DFT results

At the r2SCAN+D3(BJ) level, a sheet of Hf2ZrS4Se2 (C2/m) (1 layer) shows a cleavage energy of 0.33 J m⁻².
According to PBE0@PBE, the (010) surface plane of sinoite (disilicon dinitride oxide) (11.1 Å film) has an EA of 2.63 eV.
At the r2SCAN meta-GGA level, the (111) surface plane of cubic gold (Fm-3m) (9.5 Å film) shows an electronic density of states near the Fermi level (within about 0.2 eV) of 0.295 states/eV per atom.
According to LAK, a manganese-for-lithium substitution (site 2 of 2) in rhombohedral Li<sub>2</sub>ZrTeO<sub>6</sub> (R3) (1 in 8) (remark: doubtful: the moment doesn't fit the electron count, so bands are partly filled on this k-mesh) has a cell spin magnetic moment of 0.894 μB and a largest local magnetic moment (spin contribution) of 0.897 μB.
At the r2SCAN+rVV10 level, neutral interstitial molybdenum in trigonal ordered W<sub>0.5</sub>Mo<sub>0.5</sub>S<sub>2</sub> (P-3m1) (48-atom cell, from the pure elements) (remark: doubtful: it includes the strain energy of another functional's geometry) shows a defect formation energy of 2.67 eV.
At the WC level, the (110) surface plane of fcc titanium (5.7 Å film) shows an electronic density of states near the Fermi level (within about 0.2 eV) of 1.821 states/eV per atom.
According to DFT (PBEsol), the (110) surface of zinc-blende CdTe (F-43m) (11.4 Å film) has an EA of 3.96 eV. Experiment gives CdTe (F-43m) an electron affinity of 4.28 eV (p-type).
At the DFT (PBE) level, a neutral Ta vacancy in a sheet of TaNbS2Se2 (36-atom cell) shows a WF of 5.12 eV.
According to DFT (PBE), rhombohedral manganese(II) oxide (R-3m) has a largest local magnetic moment (spin contribution) of 4.650 μB. Experiment gives it an ordered moment of 4.7 μB (NaCl type, rhombohedrally distorted, for Mn).
According to DFT (PBE), a thin film exposing the (111) face of magnesium stannide (about 12 Å thick) has an EA of 3.24 eV.
At the DFT (PBE) level, orthorhombic TaW<sub>2</sub>CN<sub>2</sub> (Amm2) shows a mean atomic volume of 10.6 A^3/atom.
At the DFT-LDA level, the (001) surface plane of C11b tungsten disilicide (3.9 Å film) (remark: doubtful: it includes the strain energy of another functional's geometry) shows a specific surface energy of 2.73 J m⁻².
According to DFT (PBE), the (11-20) surface of PbSnSSe (R3m) (6.4 Å film) has an ionization potential of 4.38 eV.
At the DFT (PBE) level, cubic ordered In<sub>0.5</sub>Ga<sub>0.5</sub> (Pm-3m) (remark: doubtful: it includes the strain energy of another functional's geometry) shows an enthalpy of formation of 0.06 eV atom⁻¹.
At the DFT (PBEsol) level, a cadmium-for-gallium substitution in rhombohedral GaBP<sub>2</sub> (R3m) (25% Cd) shows a unit-cell edge length a of 3.480 Å, a c-axis lattice parameter of 18.16 Å, an average distance from the impurity site to the 4 nearest atoms of 2.378 Å and a ΔV<sub>atom</sub>/V<sub>atom</sub> of 1.639 %.
According to SevenNet-0 (machine-learned potential), a cadmium-for-zinc substitution (site 2 of 5) in monoclinic zinc sulphide (Cm) (1 in 15) has a ΔE<sub>sub</sub> of 0.48 eV.
At the DFT (PBEsol) level, the (10-10) surface plane of dhcp palladium (4.7 Å film) shows a WF of 5.36 eV. In experiments on Pd (fcc, Fm-3m), the work function is 5.12 eV.
At the DFT (PBE) level, the neutral selenium vacancy (3-fold site) in a sheet of bismuth(III) selenide (35-atom cell) shows an ionization potential of 5.31 eV.
According to DFT-LDA, the (001) surface plane of C54 titanium disilicide (4.3 Å film) has an electronic density of states near the Fermi level (within about 0.2 eV) of 0.801 states/eV per atom.
According to PBE+D3(BJ), a sheet of Ta2PdS6 (C2/m) (1 layer) has a cleavage energy of 0.52 J m⁻².
At the DFT-LDA level, tetragonal Mg<sub>2</sub>SO (I-42d) shows a m<sub>h</sub>* (harmonic average over directions) of 0.934 m₀ and a MgO–MgS mixing energy (P42/mnm endmembers as reference) of 134.7 meV atom⁻¹.
According to DFT-LDA, the (110) surface plane of cubic potassium (Im-3m) (3.7 Å film) (remark: doubtful: it includes the strain energy of another functional's geometry) has a specific surface energy of 0.13 J m⁻². Experiment gives K (bcc, Im-3m) a mean surface energy of 0.149 J/m².
At the r2SCAN meta-GGA level, cubic LiAg<sub>3</sub> (Pm-3m) shows a mean atomic volume of 16.5 A^3/atom.
At the HSE06@PBE level, the (11-20) surface plane of rhombohedral ordered PbS<sub>0.5</sub>Se<sub>0.5</sub> (R-3m) (8.5 Å film) shows a calculated band-gap energy of 1.72 eV. Measurements on bulk PbS0.5Se0.5 (alloy, Fm-3m) find a band gap of 0.33 eV (300 K).
At the DFT (PBEsol) level, the neutral phosphorus vacancy in rhombohedral ordered InP<sub>0.5</sub>As<sub>0.5</sub> (R3m) (under +3% of biaxial strain in the (0001) plane ({111} on the underlying cubic axes), 28-atom cell, from the pure elements) (remark: doubtful: it includes the strain energy of another functional's geometry) shows a defect formation energy of 2.47 eV.
At the r2SCAN meta-GGA level, In substituting for Ge in BaTiGe (P4/nmm) (under -1.6% of biaxial strain in the (001) plane, 25% In) shows an electronic density of states near the Fermi level (within about 0.4 eV) of 1.111 states/eV per atom.
At the DFT (PBE) level, an aluminum-for-zinc substitution in trigonal zinc germanium nitride (P3m1) (11.1% Al) shows a unit-cell edge length a of 3.230 Å, a c-axis lattice parameter of 5.314 Å, an average distance from the impurity site to the 4 nearest atoms of 1.908 Å and a ΔV<sub>atom</sub>/V<sub>atom</sub> of 0.146 %.
According to PW91, the (001) surface of ZnP2 (P41212) (9.2 Å film) has an ionization potential of 5.07 eV.
According to DFT (PBE), B-phase vanadium dioxide has a mean separation ⟨d⟩ between vanadium and its 5 closest neighbors of 1.900 Å.
At the PBE+D3(BJ) level, a sheet of Bi2Te3 (R-3m) (3 layers) shows an EA of 4.46 eV. As measured, Bi2Te3 (R-3m) has an electron affinity of 5.2 eV.
According to DFT (PBEsol), the (010) surface plane of orthorhombic YSc<sub>2</sub>N<sub>3</sub> (Immm) (9.4 Å film) has an EA of 3.32 eV.
According to DFT-LDA, an yttrium-for-potassium substitution in tetragonal KCuH<sub>3</sub> (I4/mcm) (1 in 8) has a calculated energy gap between occupied and unoccupied states of 0.000 eV.